* FeNiO2 in P4/mmm, -2.25% biaxial strain in the (001) plane: PBE cell volume per atom 9.7 Å3/atom
* ZrTi3O8 in C2/m: GFN1-xTB (tight binding) cell volume per atom 9.8 Å3/atom
* Sc2InBN4 in P4/mmm: PBEsol cell volume per atom 11.1 Å3/atom
* Na2NiO2 in Immm: vdW-DF-cx cell volume per atom 12.5 Å3/atom [measured: Na2NiO2 (Cmc21): volume = 11.84 Å³/atom (diffraction)]